First-principles data

DFT (r2SCAN) predicts that the (010) surface of Nb2TiVO8 (Imm2) (10.0 Å film) (remark: doubtful: a label or description may not fit the structure that was computed) has an E_vac − EF of 4.69 eV.

DFT (r2SCAN) predicts that a CoIr2Mn(100) slab (I-4m2) (3.6 Å thick) has an E_vac − EF of 4.62 eV.

SOGGA predicts that a film with its surfaces parallel to the (010) planes of GeNi2V (ca. 8 Å thick, in the ordered crystal's own setting, outermost Ni sites occupied by Pd) has an E_vac − EF of 4.66 eV.

DFT (r2SCAN) predicts that a NiPt3(11-20) slab (R-3m) (4.1 Å thick) has an E_vac − EF of 4.86 eV.

DFT (r2SCAN) predicts that a film with its surfaces parallel to the (11-20) planes of Ag5Al (around 9 Å thick, {110} surface in the parent cubic setting, substitutional Pd on the outermost Ag sites) has an E_vac − EF of 4.61 eV.

DFT (r2SCAN) gives the (001) surface of Pt5Ni7 (C2/m) (16.4 Å film) (remark: doubtful) an E_vac − EF of 5.05 eV.

HISS predicts that the (010) surface of Au4Cu2Zn3 (C2/m) (3.8 Å film) has an E_vac − EF of 4.49 eV.

rMS-RPBEl gives a Cu5Ru(100) slab (C2/m) (15.4 Å thick) an E_vac − EF of 4.57 eV.

hybrid DFT (HSE06) predicts that the (101) surface of Au5Cu4Ge (P4/mmm) (6.1 Å film) has an E_vac − EF of 4.51 eV.

BEEF-vdW gives an AlIrNiZr(110) slab (F-43m) (8.8 Å thick) an E_vac − EF of 4.23 eV.

TM predicts that the (001) surface of V (Fd-3m) (4.6 Å film) has an E_vac − EF of 3.75 eV. In experiments on V (Im-3m), the work function is 4.3 eV.

DFT (r2SCAN) predicts that an Al2GeLa2(100) slab (Cmcm) (4.1 Å thick) (remark: doubtful: the cells may differ in a second way, such as a distortion that only some of them made, so their differences needn't come from the stated change) has an E_vac − EF of 3.06 eV.

DFT (r2SCAN) predicts that a Pt3SSe3Te2(010) slab (Cm) (5.8 Å thick) has an E_vac − EF of 5.02 eV.

DFT (LDA) gives an AsAuSr(11-20) slab (P63/mmc) (6.7 Å thick) an E_vac − EF of 3.94 eV.

DFT (PBEsol) predicts that the (100) surface of MgCe2Cu2 (P4/mbm) (3.9 Å film) has an E_vac − EF of 2.90 eV.

HSE12s gives a NiYZn3(010) slab (P21/m) (6.0 Å thick) an E_vac − EF of 3.59 eV.